Q: What does HSE06 hybrid DFT give for Ca3BeCdAs2S2 in R-3m?
A: The calculated least direct gap is 1.97 eV and the calculated band gap with spin-orbit coupling is 1.18 eV.

Task: estimate the r2SCAN meta-GGA result for Zr5TiN4 in Cm.
Answer: bulk modulus 189 GPa

Task: estimate the r2SCAN+rVV10 result for Ac3BiS3 in R3c.
Answer: shear modulus 30 GPa and Young's modulus 78 GPa

Task: estimate the r2SCAN meta-GGA result for CaMgGeO4 in Pnma.
Answer: volume 12.8 Å³/atom

Task: estimate the r2SCAN meta-GGA result for ScZr7Ni4Pd4Sn8 in Imm2.
Answer: density 7.82 g/cm³, energy above competing phases 19 meV/atom, cohesive energy 5.16 eV/atom and states at Fermi level 0.27 per eV per atom

Q: What does r2SCAN meta-GGA give for LiBa2LuH4O2 in P4/mmm?
A: The magnetic moment is 0.00 μB/atom.

Q: What does r2SCAN meta-GGA give for an AlIr2O6(101) slab in P42/mnm?
A: The surface energy is 2.25 J/m2.

Q: What does r2SCAN+rVV10 give for α-As2Te3 in C2/m?
A: The volume is 29.3 Å³/atom.
In the lab, it shows a volume of 28.25 Å³/atom (diffraction).

Q: What does r2SCAN+rVV10 give for HgZn4SeS4 in I-4?
A: The formation energy is -0.79 eV/atom.

Q: What does DFT (PBEsol) give for CaPt8Zn23 in P4/mmm?
A: The density is 11.42 g/cm³, the energy above competing phases is 33 meV/atom and the states at Fermi level is 0.24 per eV per atom.

Q: What does r2SCAN meta-GGA give for Ni3Sn2Sb in Cmcm?
A: The magnetic moment is 0.00 μB/atom.

Task: estimate the r2SCAN meta-GGA result for Ti2W in I4/mmm.
Answer: density 9.30 g/cm³, energy above competing phases 97 meV/atom, cohesive energy 5.72 eV/atom and states at Fermi level 1.15 per eV per atom

Task: estimate the r2SCAN meta-GGA result for CaCoSi2 in Cmcm.
Answer: density 3.88 g/cm³, energy above competing phases 68 meV/atom, cohesive energy 4.51 eV/atom and states at Fermi level 0.53 per eV per atom

Task: estimate the HSE06 hybrid DFT result for Pr2AlO3N in I4mm (remark: 4f levels left out).
Answer: calculated least direct gap 1.98 eV

Q: What does r2SCAN meta-GGA give for a Ga2TiO5(10-2) slab in P21/c?
A: The ionization potential is 7.49 eV.

Task: estimate the HSEsol result for RbCd17Zn17InSe36 in P1.
Answer: density 5.51 g/cm³ and energy above competing phases 40 meV/atom

Q: What does r2SCAN meta-GGA give for a ScNiCu2(011) slab in Pmmn (spin polarization neglected)?
A: The surface energy is 1.72 J/m2.

Q: What does r2SCAN+U give for YbCo7F16 in C2?
A: The density is 5.49 g/cm³, the energy above competing phases is 76 meV/atom and the states at Fermi level is 0.46 per eV per atom.

Q: What does r2SCAN meta-GGA give for Ir5Si4 in P21/m?
A: The formation energy is -0.59 eV/atom.

Q: What does r2SCAN meta-GGA give for a neutral Zn vacancy in NiPd5Zn2 in Pmmm?
A: The change of the net moment by a vacancy is 0.61 μB.

Task: estimate the r2SCAN meta-GGA result for Al3BC in Ibca.
Answer: bulk modulus 147 GPa

Task: estimate the DFT-LDA result for Ca3MnN3 in P63/m (compare: structure).
Answer: volume in LDA 14.91 Å³ per atom, formation energy in LDA -1.132 eV per atom and largest moment on an atom in LDA 0.97 μB

Task: estimate the r2SCAN meta-GGA result for HfCo2Si2 in I4/mmm.
Answer: volume 13.1 Å³/atom

Q: What does r2SCAN meta-GGA give for Cu13BeO in P-3m1?
A: The density is 8.28 g/cm³, the energy above competing phases is 69 meV/atom, the cohesive energy is 4.15 eV/atom and the states at Fermi level is 0.26 per eV per atom.